Calculated properties

[GGA-PBE] SnGe2Te3 (Cm), -2% biaxial strain in the (100) plane: E_strain = 7.610 meV per atom, ⟨σ∥⟩ (tension positive) = -2.057 GPa
[rSCAN] HgMgS2 (P3m1): effective mass of electrons = 0.16 m0
[PET-OMat-S (machine-learned potential)] Ni₃Co₃Mo₂ (Pmmm): volume = 12 Å³/atom
[GGA-PBEsol] Bi₂MnSr (I-4m2): net magnetic moment μ = 0.0 μB/atom
[rigid-ion Morse (force field)] SnZrSrBaO₆ (F-43m), (001)-plane biaxial strain: +2.4%: E_strain = 16.57 meV per atom, ⟨σ∥⟩ (tension positive) = 7.384 GPa
[PBE+D3(BJ)] beryllium chloride (Fm-3m): structural energy difference relative to the Ibam form = 1054 meV per atom
[PBE0@PBE] zirconia (Pca2₁): calculated direct gap Eg,dir = 6.792 eV [measured: ZrO2 (monoclinic, P21/c): smallest direct gap = 5.3 eV (electron energy loss spectroscopy)]
[PBE0] ordered Sc₀.₆In₀.₄N (I4/mmm): calculated direct gap Eg,dir = 2.123 eV